First-principles data

Cs16K2Ti4O17 (cesium potassium titanium oxide) [P-1] | r²SCAN | magnetic moment: 0.00 Bohr magnetons per atom
Ce2Os3Si (cerium osmium silicide) [R-3m] | r²SCAN | magnetic moment: 0.00 Bohr magnetons per atom
ZnNdPO [R-3m] | r²SCAN (remark: 4f moments left out) | magnetic moment: 0.00 Bohr magnetons per atom; vs measured: saturation moment per atom = 0.42 μB (trigonal rhombohedral bilayer triangular lattice, single crystal, in a saturating field, magnetization)
La3Tl [Pm-3n] | LDA | magnetic moment: 0.00 Bohr magnetons per atom
LuTe3 (lutetium telluride) [P21/c] | r2SCAN+rVV10 | magnetic moment: 0.00 Bohr magnetons per atom
Al4Ga5SbAs6P2 [Imm2] | HSE06 | magnetic moment: 0.00 Bohr magnetons per atom
Cu2K4Te2S [Pbcn] | r²SCAN | magnetic moment: 0.00 Bohr magnetons per atom
BaTeSe2 [P-421m] | r2SCAN+rVV10 | magnetic moment: 0.00 Bohr magnetons per atom
AgTaO3 [R-3c] | r2SCAN+U | magnetic moment: 0.00 Bohr magnetons per atom
Zr4W3Re5 intermetallic [Amm2] | r²SCAN | magnetic moment: 0.00 Bohr magnetons per atom
Cu2CoMnO4 (copper cobalt manganese oxide) [P2/m] | r2SCAN+U | magnetic moment: 0.00 Bohr magnetons per atom
Pt2RhGe (platinum rhodium germanide) [Cmcm] | r²SCAN | magnetic moment: 0.00 Bohr magnetons per atom
NbW2O8 (niobium tungsten oxide) [P212121] | r2SCAN+U (remark: the magnetic order is undecided) | magnetic moment: 0.00 Bohr magnetons per atom
Ga4Sn3O12 (gallium tin oxide) [C2/m] | HSE06 | magnetic moment: 0.00 Bohr magnetons per atom
Zr4CuSe4S4 [F-43m] | r²SCAN | magnetic moment: 0.00 Bohr magnetons per atom
Ac6AsS5 [C2/m] | r²SCAN | magnetic moment: 0.00 Bohr magnetons per atom
NaInI3 (sodium indium iodide) [R-3] | r2SCAN+rVV10 | magnetic moment: 0.00 Bohr magnetons per atom
Ti2CBi2 [P-3m1] | r2SCAN+rVV10 | magnetic moment: 0.00 Bohr magnetons per atom
TmTcN2 (thulium technetium nitride) [Pnma] | r²SCAN (remark: 4f moments left out) | magnetic moment: 0.00 Bohr magnetons per atom
Y8Ru3Pd21 intermetallic [Fm-3m] | r²SCAN (remark: the magnetic order is undecided) | magnetic moment: 0.00 Bohr magnetons per atom
La4FeIr5 intermetallic [Pmna] | r²SCAN | magnetic moment: 0.00 Bohr magnetons per atom
CsSc2O2N [P-3m1] | r2SCAN+rVV10 | magnetic moment: 0.00 Bohr magnetons per atom
Hf8N [Pnnm] | r²SCAN | magnetic moment: 0.00 Bohr magnetons per atom
Na4Pt4Cu3Ag intermetallic [C2/m] | r²SCAN | magnetic moment: 0.00 Bohr magnetons per atom